C15 LaMg2: theory against experiment

Melting point
- calculated, r2SCAN: 1099 K
- measured: 775 °C, or 1048 K (Cu2Mg type, incongruent)

Band gap
- calculated, PBEsol: 0.00 eV
- calculated, r2SCAN: 0.00 eV
- calculated, AM05: 0.00 eV
- calculated, PBEsol+SOC: 0.00 eV
- calculated, HSE06: 0.00 eV
- calculated, optPBE-vdW: 0.00 eV
- calculated, MS2: 0.00 eV
- calculated, rSCAN: 0.00 eV
- calculated, PBE: 0.00 eV
- measured: 0 eV (C15, a metal, no gap)

Volume
- calculated, SevenNet-0 (machine-learned potential): 28.23 Å³/atom
- calculated, AM05: 27.52 Å³/atom
- calculated, PBEsol: 27.26 Å³/atom
- calculated, optPBE-vdW: 28.23 Å³/atom
- calculated, PBE: 28.27 Å³/atom
- calculated, PET-OMat-S (machine-learned potential): 28.22 Å³/atom
- calculated, HSE06: 28.45 Å³/atom
- calculated, PET-MAD-S 1.6 (machine-learned potential): 28 Å³/atom
- calculated, rSCAN: 28.2 Å³/atom
- calculated, MS2: 27.7 Å³/atom
- calculated, r2SCAN: 28.31 Å³/atom
- calculated, PET-OMAD-S (machine-learned potential): 27.31 Å³/atom
- measured: 28.49 Å³/atom (295 K, diffraction)
- measured: 28.14 Å³/atom (diffraction)